First-principles data

In experiments on unstrained SnS2 (CdI2 type (C6), P-3m1), the smallest direct gap is 2.88 eV (direct transition, optical absorption). At the LDA level, 2H-SnS2 (P-3m1) (-1% biaxial strain in the (0001) plane) shows a theoretical minimum direct energy gap of 1.786 eV.
According to PBEsol, TiWO5 (Amm2) (-2.4% equibiaxial strain in (001)) has a maximum distance from O to its first-shell neighbors of 2.064 angstrom and an εzz (z normal to the (001) plane) of 2.085 %.
According to PBEsol, LiW2O6 (Fm-3m) has a density of 6.936 g cm⁻³, a nearest-neighbor distance averaged over all atoms of 2.005 angstrom, an a of 7.667 angstrom and an average nearest-neighbor distance at the 12-coordinate Li site of 2.711 angstrom.
At the r²SCAN+rVV10 level, a sheet of Mo2SeS3 (remark: doubtful) shows an IP of 5.75 eV.
At the LAK level, YScN2 (P4/mmm) (remark: doubtful) shows a conduction-band effective mass of 0.27 m₀.
According to PBE+U, BaFe7O9 (Pmm2) has an E_form of -1.47 eV per atom.
According to PBE+D3(BJ), Ga2AlPAs2 (Pm) (-1% equibiaxial strain in (001)) has a conduction-band effective mass of 0.17 m₀.
According to PBEsol, CuGaO2 (P3m1) has a total magnetic moment per atom of 0.03 μB per atom.
According to PBE, Ho2Co2Hg (P4/mbm) has an E_form of -0.26 eV per atom.
At the r2SCAN level, BaSrZrHfO6 (Pmmm) shows an atomic volume of 14.4 A^3/atom.
According to PBE+D3(BJ), WMoS2Se2 (P3m1) has an atomic volume of 18.6 A^3/atom.
According to PET-MAD-S 1.6 (machine-learned potential), TiPtSi (Pnma) has a lowest optical phonon frequency at Γ (imaginary shown as negative) of 70.57 cm⁻¹.
At the vdW-DF-cx level, LuIn3 (Pm-3m) shows a density of electronic states g(E) within roughly 0.2 eV on either side of the Fermi level of 0.422 states/eV per atom.
At the r2SCAN level, LaRhSi3 (I4mm) shows a density of electronic states g(E) within roughly 0.2 eV on either side of the Fermi level of 0.334 states/eV per atom.
According to PET-OMAD-S (machine-learned potential), ordered Mg0.75Zn0.25O (P4/mmm) (ε_[001] = -3%, uniaxial) has an atomic volume of 9.4 A^3/atom.
According to PBE, MoReS2Te2 (Imm2) ((001) in-plane biaxial strain of +3%, no out-of-plane cell relaxation) has a nearest-neighbor distance averaged over all atoms of 2.521 angstrom, a minimum distance from S to its nearest neighbors of 2.355 angstrom and a maximum distance from S to its first-shell neighbors of 2.362 angstrom.
When unstrained AgCl (Fm-3m) is measured, the volume is 21.33 Å³/atom (diffraction). According to RPBE, rock-salt AgCl (Fm-3m) (+3% biaxial strain in the (110) plane) has an atomic volume of 24.6 A^3/atom.
At the PBEsol level, Fe2InO4 (R-3m) (alternating spin-up and spin-down (10-10) planes) (remark: doubtful: the gap is so narrow that the bands may be crossed or inverted) shows a theoretical bandgap energy of 0.07 eV.
At the PBEsol level, Hf2Ti5IrSi8 (Pm) (+2.4% biaxial strain in the (010) plane) shows a density of electronic states g(E) within roughly 0.4 eV on either side of the Fermi level of 0.500 states/eV per atom, an E(ε) − E(0) of 13.42 meV/atom and a direction-averaged in-plane stress σip (positive for tension) of 5.760 GPa.
According to r2SCAN, BN (F-43m) (-2% equibiaxial strain in (001)) has an E(ε) − E(0) of 14.52 meV/atom and a direction-averaged in-plane stress σip (positive for tension) of -19.87 GPa.
At the PBE+U level, Ba5Ni4NO13 (Pm) shows a total magnetic moment per atom of 0.22 μB per atom.
Experiment gives unstrained Sb (R-3m) a volume of 30.14 Å³/atom (diffraction). According to PET-MAD-S 1.6 (machine-learned potential), A7 Sb (ε_[11-20] = +0.5%, uniaxial) has an atomic volume of 31.7 A^3/atom.
Experimentally, InGaO3 (β-Ga2O3 type, C2/m) at ambient pressure has a band gap of 3.3 eV (approximate). At the HSE06@PBE level, InGaO3 II (P = 1.5 GPa) shows a theoretical bandgap energy of 3.20 eV.
According to optB88-vdW, BiGa2N3 (P3m1) (using the InGa2N3 cell parameters) (remark: doubtful: the gap is so narrow that the bands may be crossed or inverted) has a theoretical minimum direct energy gap of 0.327 eV.